Formula	Symmetry	Method	Volume [Å³ per atom]	experimental value
LaNi3Al2	P6/mmm, no. 191	r²SCAN	16	-
Cr3ReB2	Pma2	r²SCAN	10	-
CaScO2(NO2)	Cmm2, no. 35	HSE	13	-
YbZnSn	P6_3mc, no. 186	r²SCAN	23	volume = 23.32 Å³/atom (diffraction)
InVO4	I-4	r²SCAN	23	InVO4 (Cmcm): volume = 13.53 Å³/atom (diffraction)
CsBrF	I4/mmm, no. 139	r2SCAN+rVV10	30	-
Ba2MnSbO6	I4/mmm, no. 139	r2SCAN+U	13	-
TiCd	P4/nmm, no. 129	r²SCAN	19	volume = 18.88 Å³/atom (diffraction)
Cs2RuCl6	I4/mmm	r2SCAN+rVV10	29	-
HfSe3	P2_1/m, no. 11	r2SCAN+rVV10	24	-
K2MoF6	C2/m, no. 12	r2SCAN+U	19	-
CsAuClF	C2/m, no. 12	HSE	39	-
YGe3	Pm-3m	r²SCAN	20	-
V2O3F2	Cmmm, no. 65	r2SCAN+rVV10	12	-
MnFe2O4	I2_12_12_1, no. 24	r2SCAN+U	11	MnFe2O4 (Fd-3m): volume = 10.96 Å³/atom (diffraction)
SrCuScSe3	Cmcm, no. 63	r2SCAN+rVV10	22	-